{"compound": "CuMnSe2", "space_group": "P3m1", "method": "DFT-LDA", "net spin moment [μB/atom]": 1.04}
{"compound": "fct CoPt", "method": "MS2", "net spin moment [μB/atom]": 1.11, "lab value": "net moment = 1.2 μB/atom"}
{"compound": "Li1 O4 Sn1 V1", "space_group": "Imma", "method": "r2SCAN meta-GGA", "net spin moment [μB/atom]": 0.00}
{"compound": "Ag1 Ba1 Cr1 F6", "space_group": "P-31c", "method": "r2SCAN meta-GGA", "net spin moment [μB/atom]": 0.33}
{"compound": "NaTiNi2F10", "space_group": "Fdd2", "method": "PBE+U", "net spin moment [μB/atom]": 0.21}
{"compound": "C4 Fe5 Sc2", "space_group": "Pbam", "method": "DFT (PBE)", "net spin moment [μB/atom]": 0.01}
{"compound": "K1 Mn1 P1", "space_group": "P4/nmm", "method": "PW91", "remark": "not the ground state", "net spin moment [μB/atom]": 0.54}
{"compound": "Ca7 Mn1 O12 Pt2", "space_group": "R32", "method": "r2SCAN meta-GGA", "net spin moment [μB/atom]": 0.23}
{"compound": "Co4 Dy1 Fe1", "space_group": "P-6m2", "system": "+1% biaxial strain in the (0001) plane, other dimensions held", "method": "DFT (PBEsol)", "net spin moment [μB/atom]": 2.13}
{"compound": "Fe1 S1", "space_group": "Cmme", "system": "on the lattice of FeSe", "method": "rev-vdW-DF2", "net spin moment [μB/atom]": 0.00}
{"compound": "Fe3IrPt3Ni", "space_group": "P2/m", "method": "DFT-LDA", "net spin moment [μB/atom]": 1.28}
{"compound": "Mn1 Zn3", "space_group": "Pm-3m", "system": "on the lattice of MnNi3", "method": "r2SCAN meta-GGA", "net spin moment [μB/atom]": 0.59}
{"compound": "cubic LaCoO3", "space_group": "Pm-3m", "system": "at 3 GPa", "method": "DFT-LDA", "net spin moment [μB/atom]": 0.27, "lab value": "LaCoO3 (perovskite, pseudocubic): saturation moment per atom = 0.7 μB (10 K, per Co, at 25 kOe in plane; epitaxial film, tensile-strained on SrTiO3/Si(100), SQUID magnetometry)"}
{"compound": "Sr2HfRuO6", "space_group": "I4/m", "system": "+2.4% uniaxial strain along [100]", "method": "DFT (PBEsol)", "net spin moment [μB/atom]": 0.20}
{"compound": "Co1 Cu1", "space_group": "P-6m2", "method": "LAK", "net spin moment [μB/atom]": 0.90}
{"compound": "Hf1 Se2 Te2 V1", "system": "nanosheet", "method": "DFT (PBE)", "net spin moment [μB/atom]": 0.23}
{"compound": "Mn2 S2 Se1", "system": "nanosheet, on the lattice of Ti2S2Se", "method": "DFT (PBE)", "remark": "doubtful", "net spin moment [μB/atom]": 1.60}
{"compound": "Cr2 K1 Na1 Se4", "space_group": "C2/m", "system": "spins ferromagnetic", "method": "WC", "net spin moment [μB/atom]": 0.75}
{"compound": "S1 Se3 V1 W1", "space_group": "P3m1", "method": "DFT (PBEsol)", "net spin moment [μB/atom]": 0.12}
{"compound": "FeCoPtNi", "space_group": "Pmmm", "system": "+1% biaxial strain in the (001) plane", "method": "DFT (PBEsol)", "net spin moment [μB/atom]": 1.42, "lab value": "unstrained Fe0.25Co0.25Ni0.25Pt0.25 (alloy, Fm-3m): saturation moment per atom = 1.464 μB (magnetization isotherm at 50 K)"}
{"compound": "As5 Ca2 Eu2 Li5", "space_group": "Cmcm", "method": "PBE+U", "net spin moment [μB/atom]": 1.00}
{"compound": "Li2CoF5", "space_group": "C2/c", "method": "r2SCAN meta-GGA", "net spin moment [μB/atom]": 0.00}
{"compound": "Tl2FeGeTe4", "space_group": "I-42m", "method": "DFT (PBE)", "net spin moment [μB/atom]": 0.00}
{"compound": "Ga1 V3", "space_group": "P63/mmc", "method": "SCAN", "net spin moment [μB/atom]": 0.48}
{"compound": "RuMnGa2", "space_group": "P4/mmm", "system": "at 6 GPa", "method": "DFT (PBE)", "remark": "doubtful", "net spin moment [μB/atom]": 0.64}
{"compound": "ZnMnS2", "space_group": "R3m", "method": "r2SCAN meta-GGA", "remark": "not the ground state", "net spin moment [μB/atom]": 1.25}
{"compound": "L21 Co2FeAl", "system": "+1.5% uniaxial strain along [001]", "method": "PBE+rVV10L", "net spin moment [μB/atom]": 1.25, "lab value": "unstrained Co2FeAl (L2_1, Fm-3m): saturation moment per atom = 1.32 μB (4 K)"}
{"compound": "C1 N1 Ta1 V1", "space_group": "Pmm2", "method": "DFT (PBEsol)", "net spin moment [μB/atom]": 0.00}
{"compound": "Be1 Ni1 O2", "space_group": "P3m1", "method": "AM05", "net spin moment [μB/atom]": 0.50}
{"compound": "Bi1 Mn1 Te3", "space_group": "C2/m", "system": "+3% shear strain between [001] and [010]", "method": "DFT-LDA", "net spin moment [μB/atom]": 0.00}
{"compound": "Ag2 Co1 Cu1", "space_group": "P2/m", "method": "revPBE", "net spin moment [μB/atom]": 0.40}
{"compound": "Li1 Ni1 O4 Si1", "space_group": "Imma", "method": "r2SCAN meta-GGA", "net spin moment [μB/atom]": 0.14}